pyrochlore Mn2In2O7: calculated and measured properties

Curie temperature
- calculated, r2SCAN+U: 131 K
- calculated, HSE06 fit to orders, Monte Carlo, by the fit to orders in HSE06: 121 K
- experiment: 120 K (pyrochlore)
- experiment: 121 K (roughly, from the spontaneous magnetisation)

Bulk modulus
- calculated, DFT-r2SCAN: 224 GPa
- calculated, r2SCAN+U: 219 GPa
- calculated, r2SCAN+rVV10: 230 GPa
- experiment: 240 GPa (powder, high-pressure X-ray diffraction)

Lattice constant a
- calculated, DFT-PBEsol: 9.713 Å
- calculated, DFT-PBE: 9.815 Å
- calculated, PBE+U: 9.877 Å
- experiment: 9.711 Å (cubic pyrochlore, 300 K, powder XRD)
- experiment: 9.708 Å
- experiment: 9.717 Å

Curie-Weiss temperature
- calculated, r2SCAN+U: 191 K
- experiment: 155 K